DFT results

Task: estimate the MACE-MPA-0 (machine-learned potential) result for Nb7Sn [No. 139].
Answer: volume 18.5 Å³/atom

Q: What does SevenNet-l3i5 (machine-learned potential) give for Cd3SSnTe3 [No. 156]?
A: The volume is 35.5 Å³/atom.

Task: estimate the GGA-PBEsol result for elemental silicon-V.
Answer: volume 14.9 Å³/atom
Measurements on Si (Fd-3m) find a volume of 20.02 Å³/atom (298 K, diffraction).

Q: What does rev-vdW-DF2 give for magnesium indium selenide [No. 82]?
A: The volume is 28.5 Å³/atom.